Calculated properties

rock-salt LaS, 1 GPa
functional: DFT-PBEsol
resistivity at 300 K: 13.8 μΩ cm
observed: LaS (NaCl type, Fm-3m) at ambient pressure: resistivity 30 μΩ cm

Sc2CuAu (space group P4/mmm, #123)
functional: DFT-PBEsol
density of states within about 0.4 eV of the Fermi level: 0.813 states/eV per atom
highest zone-centre vibration of the computed cell: 251.1 cm⁻¹

α-NaAlO2 (space group R-3m, #166)
functional: DFT-PBEsol
remark: without LO-TO splitting
top optical phonon: 664 cm⁻¹

cubic SrF2
functional: DFT (LDA)
lowest optical phonon at the zone centre (negative if imaginary): 238.7 cm⁻¹

In3P2N (space group I-4m2, #119)
functional: DFT-PBEsol
volume: 21.7 Å³ per atom

CaC2 (space group I4/mmm, #139), 15 GPa
functional: DFT-PBEsol
remark: doubtful: the gap is so narrow that the bands may be inverted
hole mass (harmonic mean over directions): 2.037 m_e

MgGeN2 (space group P3m1, #156), (0001)-plane biaxial strain: +0.8%
functional: DFT-PBEsol
energy relative to the unstrained cell: 1.400 meV/atom
mean in-plane stress, positive in tension: 2.444 GPa

AlBNAs (space group R3m, #160), 6 GPa
functional: DFT-PBEsol
volume: 12.0 Å³ per atom

CsCl-type MgAg, 10 GPa
functional: DFT (LDA)
volume: 15.4 Å³ per atom
observed: MgAg (Pm-3m) at ambient pressure: volume 18.00 Å³/atom (diffraction)

antifluorite Rb2O (space group Fm-3m)
functional: DFT-HSE06
calculated band gap: 2.81 eV

InAl2As3 (space group P3m1, #156), fixed GaAl2As3 cell
functional: DFT (LDA)
calculated band gap: 0.99 eV

antiperovskite MgCNi3
functional: revTPSS
volume: 10.8 Å³ per atom

LaB6 (space group Pm-3m, #221)
functional: DFT-PBEsol
density: 4.800 g/cm³
mean distance to the nearest neighbour: 1.847 Å
lattice constant a: 4.131 Å
mean distance from the La site to its 24 nearest neighbours: 3.035 Å
observed: density 4.76 g/cm³ (cubic, 298 K), a = 4.157 Å (diffraction)

NiAs-type VP (space group P63/mmc)
functional: DFT-r2SCAN
energy of formation: -0.89 eV per atom
observed: formation enthalpy -255.2 kJ/mol (298 K)

GaAlP2 (space group P-4m2)
functional: GLLB-SC
remark: doubtful
mean electron mass: 0.35 electron masses

B1 RbF
functional: DFT-PBE
remark: without LO-TO splitting
top optical phonon: 132 cm⁻¹
observed: highest zone-centre phonon 156 cm⁻¹ (far-infrared reflection)